Crystal; Symmetry; Case; Theory; Remark; Result; observed
Ta3TiRh2; P4mm, No. 99; -; HSE06; -; D(E) averaged from about 0.2 eV below to about 0.2 eV above E_F 0.552 states/eV per atom; -
rhombohedral barium titanate; -; -; r2SCAN; -; "min. optical phonon freq. at Γ (imag. as negative) 170.6 cm-1; mean electronic dielectric constant ε_∞ 5.246; zero-frequency electronic refractive index (directional average) 2.290"; BaTiO3 (P4mm): electronic permittivity = 5.8 (square of refractive index), refractive index = 2.365 (at 546 nm)
Nb5In3; Cmmm, No. 65; -; HSE12s; -; calculated bandgap 0.0 eV; -
BaSr2CoSi2O8; P-3m1, No. 164; -; CAM-B3LYP; -; "largest atomic spin magnetic moment 2.728 μ_B; polycrystalline Poisson's ratio ν (Hill average) 0.265; v_L (polycrystal) 6.321 km s⁻¹; transverse sound velocity v_t of the polycrystalline aggregate 3.572 km s⁻¹; θ_D^el 499.2 K"; -
SrO2; Pna21; -; PBEsol; -; mean atomic volume 14 Å³/atom; SrO2 (I4/mmm): volume = 13.76 Å³/atom (diffraction)
Pd7In; I4/mmm, No. 139; -; PET-OMAD-S (machine-learned potential); -; mean atomic volume 15 Å³/atom; -
CsBrF; I4/mmm; -; PBEsol; -; formation enthalpy -1.9 eV per atom; -
Rh10SnPb; C2/m, No. 12; -1% axial strain in the [100] direction; r2SCAN; -; mean atomic volume 15 Å³/atom; -
Hg3ZnSeTe3; R3m, No. 160; -; PBEsol; -; "single-crystal elastic constant C44 13.98 GPa; polycrystalline Poisson's ratio ν (Hill average) 0.346; v_L (polycrystal) 2.979 km s⁻¹; transverse sound velocity v_t of the polycrystalline aggregate 1.445 km s⁻¹; θ_D^el 153.3 K"; -
Cs6Au2I3Br; C2; -; PET-OMat-S (machine-learned potential); -; "transverse sound velocity v_t of the polycrystalline aggregate 1.014 km s⁻¹; θ_D^el 87.90 K"; -
CdZn2S2Se; C222; +0.5% biaxial strain in the (001) plane; HSE06; -; "largest Cd–ligand distance in the first coordination shell 2.576 angstrom; relative change in the (001) interplanar spacing -0.418 %"; -
KBr3 (potassium tribromide); R-3m, No. 166; -; r2SCAN; -; calculated bandgap 2.3 eV; -
NbPtCu2; P4/mmm, No. 123; -; SevenNet-l3i5 (machine-learned potential); doubtful: it relaxed to a cell whose proportions differ from the given one's by over 8%; formation enthalpy -0.1 eV per atom; -
PdCu4Sb; F-43m; at 8 GPa; r²SCAN+rVV10; -; mean atomic volume 13 Å³/atom; -
RbAu3Te2; P-3m1, No. 164; -; HSE06; -; mean atomic volume 36 Å³/atom; -
Al3P2As; P3m1; +0.75% uniaxial strain along [1-100]; r2SCAN; -; mean atomic volume 21 Å³/atom; -